Calculated properties

GGA-PBE predicts that a P atom occupying a S lattice site (site 5 of 5) in ordered W0.75Mo0.25S1.25Se0.75 (space group Cm) (with 20% phosphorus) has a calculated width of the largest electronic gap close to E_F of 0.283 eV and a calculated HOMO-LUMO energy gap ΔE_HL of 0.000 eV.
HSE06@PBE gives ordered Ga0.2Al0.8As (space group Imm2) a calculated width of the largest electronic gap close to E_F of 2.120 eV and a calculated HOMO-LUMO energy gap ΔE_HL of 2.120 eV.
In experiments on undoped Si3N4 (P31c), the optical gap is 5.6 eV (powder, diffuse reflectance edge). GGA-PBEsol gives C substituting for N (site 4 of 4) in alpha-Si3N4 (space group P31c) (1 in 16) a calculated width of the largest electronic gap close to E_F of 3.181 eV and a calculated HOMO-LUMO energy gap ΔE_HL of 0.959 eV.
PBE+D3 predicts that a neutral missing Ga atom (next to 4 P) in ordered Al0.25In0.25Ga0.5P0.75As0.25 (space group Pm) (simulation box of 32 atoms) (remark: doubtful) has a calculated width of the largest electronic gap close to E_F of 1.103 eV.
Measurements on MgZnO2 (alloy, P63mc) find a band gap of 4.5 eV (film). HSE06@PBE gives a neutral Mg-on-Zn antisite (site 1 of 2) in MgZnO2 (space group P3m1) (32-atom cell) a calculated width of the largest electronic gap close to E_F of 3.627 eV and a calculated HOMO-LUMO energy gap ΔE_HL of 3.627 eV.
In the lab, undoped La2O3 (P-3m1) shows a band gap of 6.0 eV (approximate). HSE predicts that a N atom occupying an O lattice site (12-fold site) in La2O3 (space group C2/m) (-4.5% (11-20) epitaxial strain, dopant fraction 1/15) (remark: doubtful) has a calculated width of the largest electronic gap close to E_F of 2.112 eV.
r2SCAN0 gives ordered YSc0.5In0.5N2 (space group I-4m2) a calculated width of the largest electronic gap close to E_F of 2.792 eV and a calculated HOMO-LUMO energy gap ΔE_HL of 2.792 eV.
HSE06+D3(BJ) predicts that F substituting for O in a sheet of CdH2O2 (1 in 14) has a calculated width of the largest electronic gap close to E_F of 3.561 eV and a calculated HOMO-LUMO energy gap ΔE_HL of 0.000 eV.
HSEsol predicts that a neutral missing B atom (site 3 of 3) in Al2B3N5 (space group R3m) (simulation box of 40 atoms) (remark: doubtful: the moment doesn't fit the electron count, so bands are partly filled on this k-mesh) has a calculated width of the largest electronic gap close to E_F of 1.456 eV, a calculated HOMO-LUMO energy gap ΔE_HL of 0.000 eV, a total spin magnetic moment of the cell of 1.5 Bohr magnetons and a maximum site-projected spin moment of 0.569 Bohr magnetons.
Measurements on undoped W0.5Mo0.5S2 (alloy, P63/mmc) find a band gap of 1.4 eV (photoluminescence at ambient conditions). PBE+D3(BJ) predicts that neutral antisite W on the Mo sublattice in ordered W0.5Mo0.5S2 (space group P-6m2) (simulation box of 24 atoms) has a calculated width of the largest electronic gap close to E_F of 0.789 eV and a calculated HOMO-LUMO energy gap ΔE_HL of 0.789 eV.
LDA predicts that a B atom occupying a C lattice site in CsCNS (space group Pnma) (with 25% boron) has a calculated width of the largest electronic gap close to E_F of 3.778 eV and a calculated HOMO-LUMO energy gap ΔE_HL of 0.000 eV.
GLLB-SC predicts that ordered Si0.5Ge0.4Sn0.1 (space group Imm2) has a calculated width of the largest electronic gap close to E_F of 0.239 eV and a calculated HOMO-LUMO energy gap ΔE_HL of 0.239 eV.
LDA+U gives HfGeO4 (space group C2/c) a calculated width of the largest electronic gap close to E_F of 3.917 eV and a calculated HOMO-LUMO energy gap ΔE_HL of 3.917 eV.
r²SCAN gives a neutral missing Hg atom (site 1 of 2) in ordered Mg0.25Cd0.375Hg0.375Se (space group P222) (simulation box of 32 atoms) (remark: doubtful: the moment doesn't fit the electron count, so bands are partly filled on this k-mesh) a calculated width of the largest electronic gap close to E_F of 0.867 eV and a calculated HOMO-LUMO energy gap ΔE_HL of 0.000 eV.
r2SCAN0 predicts that Zn3SeTe2 (space group P3m1) has a calculated width of the largest electronic gap close to E_F of 2.585 eV and a calculated HOMO-LUMO energy gap ΔE_HL of 2.585 eV.
In the lab, undoped RbH (Fm-3m) shows an optical gap of 4.91 eV (at an unstated temperature, by optical transmission). r²SCAN gives a K atom occupying a Rb lattice site in rock salt RbH (1 out of 27) a calculated width of the largest electronic gap close to E_F of 3.336 eV and a calculated HOMO-LUMO energy gap ΔE_HL of 3.336 eV.
HSE predicts that Ga6P5As (space group P3m1) has a calculated width of the largest electronic gap close to E_F of 1.878 eV and a calculated HOMO-LUMO energy gap ΔE_HL of 1.878 eV.
When Ti0.5Hf0.5O2 (orthorhombic, Pbcn) is measured, the optical gap is 3.42 eV (film, as deposited, indirect allowed transition, XPS Hf:Ti 0.48:0.52, optical absorption). r2SCANh predicts that ordered Ti0.5Hf0.5O2 (space group F-43m) has a calculated width of the largest electronic gap close to E_F of 5.532 eV and a calculated HOMO-LUMO energy gap ΔE_HL of 5.532 eV.
PBEsol+D3 predicts that ordered Ge0.5Si2.5N4 (space group I-4) has a calculated width of the largest electronic gap close to E_F of 3.519 eV and a calculated HOMO-LUMO energy gap ΔE_HL of 3.519 eV.
GGA-PBE gives a Sb atom occupying a Te lattice site (3-fold site) in SnGe2SeTe2 (space group P3m1) (1 out of 8) a calculated width of the largest electronic gap close to E_F of 0.302 eV and a calculated HOMO-LUMO energy gap ΔE_HL of 0.000 eV.
As measured, undoped BN (hexagonal, P63/mmc) has a band gap of 5.8 eV (298 K). r²SCAN predicts that the neutral B self-interstitial in w-BN (simulation box of 48 atoms) has a calculated width of the largest electronic gap close to E_F of 1.572 eV and a calculated HOMO-LUMO energy gap ΔE_HL of 1.233 eV.
r2SCAN+D3(BJ) predicts that a Sb atom occupying a S lattice site (next to 1 S and 1 Se) in SeS (space group P2) (with 16.7% antimony) has a calculated width of the largest electronic gap close to E_F of 0.427 eV and a calculated HOMO-LUMO energy gap ΔE_HL of 0.000 eV.
Measurements on Al2O3 (C2/m) find a band gap of 7.4 eV (θ). HSE06@PBE gives theta-Al2O3 (space group C2/m) a calculated width of the largest electronic gap close to E_F of 6.290 eV and a calculated HOMO-LUMO energy gap ΔE_HL of 6.290 eV.
GGA-PBE predicts that a Ba atom occupying an Y lattice site in YBiO4 (space group I4_1/amd) (1 out of 4) has a calculated width of the largest electronic gap close to E_F of 0.483 eV and a calculated HOMO-LUMO energy gap ΔE_HL of 0.000 eV.